Simulation summary

Within PBEsol, TiSb (space group P213, cubic) (in the unit cell of ZrSb) is found to have a DOS near EF (about ±0.2 eV) of 0.693 states/eV per atom, a modulus of rigidity (Hill average) of 36.28 GPa, a Hill Young's modulus EH of 89.20 GPa, an elastic stiffness coefficient c11 of 116.7 GPa, an elastic stiffness coefficient c12 of 24.04 GPa and an elastic stiffness coefficient c44 of 30.78 GPa.

V4Cr (space group R-3m, rhombohedral) was studied in SCAN, where its DOS near EF (about ±0.2 eV) equals 1.366 states/eV per atom.

InMn2Rh3 (space group P4/mmm, tetragonal) (uniaxially strained by +0.8% along [001]) was studied in EV93, where its DOS near EF (about ±0.2 eV) equals 0.642 states/eV per atom, its spin polarization P close to the Fermi level equals 71.73 % and its highest spin magnetic moment among all atomic sites equals 3.536 Bohr magnetons.

rock-salt SnAs (space group Fm-3m) was studied in LDA, where its DOS near EF (about ±0.2 eV) equals 0.306 states/eV per atom and its Fermi-surface average of vF equals 15.31 10⁵ m/s.

Within HSE06+D3(BJ), Hf2ReS3Se3 (space group Cm, monoclinic) is found to have a DOS near EF (about ±0.2 eV) of 0.108 states/eV per atom.

NbTa2Fe3 (space group P4/mmm, tetragonal) was studied in r²SCAN+SOC, where its DOS near EF (about ±0.2 eV) equals 0.694 states/eV per atom, its highest spin magnetic moment among all atomic sites equals 1.707 Bohr magnetons and its magnitude of the largest atomic orbital magnetic moment equals 0.043 Bohr magnetons.

ordered Hf0.5Zr0.5MoN2 (space group P3m1, trigonal) was studied in HSE06+D3(BJ), where its DOS near EF (about ±0.2 eV) equals 0.213 states/eV per atom.

Sc4Fe3Pd (space group Cmmm, orthorhombic) was studied in r2SCAN, where its DOS near EF (about ±0.2 eV) equals 0.869 states/eV per atom and its spin polarization P close to the Fermi level equals -36.21 %.

USi3 (space group Pm-3m, cubic) (+1% equibiaxial strain in (001)) was studied in OFR2, where its DOS near EF (about ±0.2 eV) equals 0.755 states/eV per atom, its Fermi-surface average of vF equals 4.232 10⁵ m/s, its strain energy equals 2.372 meV per atom and its ⟨σ∥⟩ (tension positive) equals 2.629 GPa.

Within PBEsol, ScCuOTe (space group R-3m, rhombohedral) is found to have a DOS near EF (about ±0.2 eV) of 0.164 states/eV per atom.

Within WC, L10 FePt (at 2 GPa) is found to have a DOS near EF (about ±0.2 eV) of 0.632 states/eV per atom, a Fermi-surface average of vF of 5.073 10⁵ m/s, a spin polarization P close to the Fermi level of -35.13 %, a highest spin magnetic moment among all atomic sites of 2.807 Bohr magnetons, a magnetocrystalline anisotropy energy (MAE, easy axis positive) of 1.436 meV per atom and a K_MCA (> 0 for an easy axis) of 17.09 MJ/m³. Experimentally, FePt (L1_0, P4/mmm) at ambient pressure has a magnetic anisotropy constant of 6.6 MJ/m³ (uniaxial Ku). Experimentally, FePt (P4/mmm) has an ordered moment of 2.8 μB (for Fe, by neutron diffraction, on a bulk sample).

VPt3 (space group P63/mmc, hexagonal) was studied in r2SCAN (remark: doubtful: two programs disagree under PBEsol), where its DOS near EF (about ±0.2 eV) equals 0.865 states/eV per atom and its highest spin magnetic moment among all atomic sites equals 1.233 Bohr magnetons. Experiment gives VPt3 (phase not stated) an ordered moment of 1 μB (for V, 1.7 K, atomically ordered).

Within r2SCAN, Mo3MnSn2C2 (space group P3m1, trigonal) (in the unit cell of Mo3MnGa2C2) is found to have a DOS near EF (about ±0.2 eV) of 0.537 states/eV per atom, a spin polarization P close to the Fermi level of -16.55 % and a highest spin magnetic moment among all atomic sites of 1.872 Bohr magnetons.

Within HISS, YSi2 (space group Fm-3m, cubic) is found to have a DOS near EF (about ±0.2 eV) of 0.435 states/eV per atom, a Fermi-surface average of vF of 9.852 10⁵ m/s and an E − E(I41/amd) of 895.9 meV per atom.

Fe2CoNiB4 (space group Amm2) (+1% biaxial strain in the (010) plane) was studied in MGGAC, where its DOS near EF (about ±0.2 eV) equals 0.422 states/eV per atom, its spin polarization P close to the Fermi level equals -18.53 % and its highest spin magnetic moment among all atomic sites equals 1.562 Bohr magnetons.

Within HSE06, MnFeSi2 (space group Fm-3m, cubic) is found to have a DOS near EF (about ±0.2 eV) of 0.393 states/eV per atom and a Fermi-surface average of vF of 5.100 10⁵ m/s.

Within r2SCAN, GeSi8C (space group R3m, rhombohedral) (in the unit cell of SnSi8C) is found to have a DOS near EF (about ±0.2 eV) of 0.035 states/eV per atom, a modulus of rigidity (Hill average) of 61.56 GPa, a Hill Young's modulus EH of 147.0 GPa, an elastic stiffness coefficient c11 of 156.3 GPa, an elastic stiffness coefficient c12 of 48.03 GPa and an elastic stiffness coefficient c13 of 27.67 GPa.

CuGeF6 (space group R-3) (on the lattice of CuSiF6) was studied in WC, where its DOS near EF (about ±0.2 eV) equals 0.628 states/eV per atom, its spin polarization P close to the Fermi level equals -100 % and its highest spin magnetic moment among all atomic sites equals 0.736 Bohr magnetons.

Within LDA, TiPtTe4 (space group P2/m, monoclinic) (at 1 GPa) is found to have a DOS near EF (about ±0.2 eV) of 0.634 states/eV per atom.

Within HSE03, Ce2Ru2Al2C (space group C2/m, monoclinic) is found to have a DOS near EF (about ±0.2 eV) of 0.500 states/eV per atom, a spin polarization P close to the Fermi level of 0.59 % and a highest spin magnetic moment among all atomic sites of 0.944 Bohr magnetons.

La2Co3Ga (space group R-3m, rhombohedral) was studied in PBEsol, where its DOS near EF (about ±0.2 eV) equals 0.666 states/eV per atom.

MoAlO2 (space group R-3m, rhombohedral) was studied in rSCAN, where its DOS near EF (about ±0.2 eV) equals 0.260 states/eV per atom and its Fermi-surface average of vF equals 6.648 10⁵ m/s.

TiMo3W2PtAl (space group Pm) was studied in r2SCAN, where its DOS near EF (about ±0.2 eV) equals 0.966 states/eV per atom.

Within r2SCAN, MnTeS2 (space group R-3m, rhombohedral) (-2% equibiaxial strain in (0001)) is found to have a DOS near EF (about ±0.2 eV) of 0.522 states/eV per atom, a Fermi-surface average of vF of 5.199 10⁵ m/s, a spin polarization P close to the Fermi level of 52.40 % and a highest spin magnetic moment among all atomic sites of 3.967 Bohr magnetons.